{"compound": "CuRu3", "space_group": "Pm-3m", "method": "r2SCAN meta-GGA", "remark": "doubtful: it includes the strain energy of another functional's geometry", "ΔEf [eV per atom]": 0.34}
{"compound": "Hf2Zr2S4TeSe3", "system": "freestanding sheet", "method": "DFT (PBEsol)", "remark": "doubtful: it includes the strain energy of another functional's geometry", "ΔEf [eV per atom]": -1.37}
{"compound": "SnGeSe4", "system": "freestanding sheet", "method": "MS2", "remark": "doubtful: it includes the strain energy of another functional's geometry", "ΔEf [eV per atom]": -0.26}
{"compound": "Ca4HfZr3S12", "space_group": "Pm", "method": "r2SCAN meta-GGA", "remark": "doubtful: it includes the strain energy of another functional's geometry", "ΔEf [eV per atom]": -2.04}
{"compound": "NbS2", "space_group": "P-3m1", "system": "freestanding sheet, number of layers: 1", "method": "PBE+D3(BJ)", "ΔEf [eV per atom]": -1.02}
{"compound": "PtPdSi2", "space_group": "Pmc21", "method": "r2SCAN meta-GGA", "remark": "doubtful: it includes the strain energy of another functional's geometry", "ΔEf [eV per atom]": -0.60}
{"compound": "In2BiGaO6", "space_group": "R3", "method": "DFT (PBE)", "ΔEf [eV per atom]": -1.49}
{"compound": "TaNbW2", "space_group": "P2/m", "method": "LAK", "remark": "doubtful: it includes the strain energy of another functional's geometry", "ΔEf [eV per atom]": 0.04}
{"compound": "Na2AuAs", "space_group": "Cmcm", "method": "revPBE+D3(BJ)", "ΔEf [eV per atom]": -0.46}
{"compound": "BN", "space_group": "Fmm2", "system": "freestanding sheet, number of layers: 1", "method": "rev-vdW-DF2", "ΔEf [eV per atom]": -1.31}
{"compound": "Cs4SnPb3I12", "space_group": "I4/m", "method": "PET-MAD-S 1.6 (machine-learned potential)", "ΔEf [eV per atom]": -1.31}
{"compound": "HCdOCl", "space_group": "P63mc", "measured": "formation enthalpy = -498 kJ/mol (powder, 298 K, observed value from the National Bureau of Standards thermochemical tables)", "method": "r2SCAN+rVV10", "remark": "doubtful: it includes the strain energy of another functional's geometry", "ΔEf [eV per atom]": -1.33}
{"compound": "TiRh", "space_group": "P-6m2", "measured": "TiRh (phase not stated): formation enthalpy = -143 kJ/mol (calorimetry at 1400 K, high-temperature mixing calorimetry)", "method": "DFT (PBEsol)", "ΔEf [eV per atom]": -0.45}
{"compound": "In3TeSeS", "space_group": "P3m1", "method": "PET-OMat-S (machine-learned potential)", "ΔEf [eV per atom]": -0.37}
{"compound": "InGaAlSb3", "space_group": "P3m1", "method": "PET-OMat-S (machine-learned potential)", "ΔEf [eV per atom]": -0.12}
{"compound": "Hf2TiNb2C2N3", "space_group": "Imm2", "method": "r2SCAN+rVV10", "remark": "doubtful: it includes the strain energy of another functional's geometry", "ΔEf [eV per atom]": -1.40}
{"compound": "Zr5CN4", "space_group": "C2/m", "method": "DFT (PBEsol)", "ΔEf [eV per atom]": -1.79}
{"compound": "Sc3GaO6", "space_group": "R3", "method": "DFT-LDA", "remark": "doubtful: it includes the strain energy of another functional's geometry", "ΔEf [eV per atom]": -3.45}
{"compound": "TaSiC2", "space_group": "R3m", "method": "PET-OMat-S (machine-learned potential)", "ΔEf [eV per atom]": 0.06}
{"compound": "In2SeS", "space_group": "P63mc", "method": "PBE+D3(BJ)", "ΔEf [eV per atom]": -0.54}
{"compound": "TiSn2Se6", "space_group": "R-3", "method": "DFT-LDA", "remark": "doubtful: it includes the strain energy of another functional's geometry", "ΔEf [eV per atom]": -0.53}
{"compound": "Rh3CuPd2", "space_group": "P-62m", "method": "DFT-LDA", "remark": "doubtful: it includes the strain energy of another functional's geometry", "ΔEf [eV per atom]": 0.20}
{"compound": "TaNbAsP", "space_group": "Imm2", "method": "DFT-LDA", "remark": "doubtful: it includes the strain energy of another functional's geometry", "ΔEf [eV per atom]": -0.89}
{"compound": "Nb4AsP3", "space_group": "C2", "method": "rSCAN", "remark": "doubtful: it includes the strain energy of another functional's geometry", "ΔEf [eV per atom]": -1.05}
{"compound": "CsNa3", "space_group": "P4/mmm", "method": "SCAN", "remark": "doubtful: it includes the strain energy of another functional's geometry", "ΔEf [eV per atom]": 0.05}
{"compound": "BiSbSe3", "space_group": "R3m", "method": "PBEsol+D3", "ΔEf [eV per atom]": -0.35}
{"compound": "HfTa2Si6", "space_group": "C222", "method": "DFT-LDA", "remark": "doubtful: it includes the strain energy of another functional's geometry", "ΔEf [eV per atom]": -0.60}
{"compound": "Sc3Al2N5", "space_group": "I4/mmm", "method": "DFT (PBE)", "remark": "doubtful: it includes the strain energy of another functional's geometry", "ΔEf [eV per atom]": -1.52}
{"compound": "rock-salt SrTe", "method": "MACE-MPA-0 (machine-learned potential)", "ΔEf [eV per atom]": -1.77}
{"compound": "HfZrGa", "space_group": "Ima2", "method": "PET-OMAD-S (machine-learned potential)", "ΔEf [eV per atom]": -0.47}
{"compound": "Al5AsSb4", "space_group": "Cm", "method": "DFT (PBEsol)", "ΔEf [eV per atom]": -0.16}
{"compound": "Nb2V2CN3", "space_group": "Cm", "method": "PET-MAD-S 1.6 (machine-learned potential)", "ΔEf [eV per atom]": -1.05}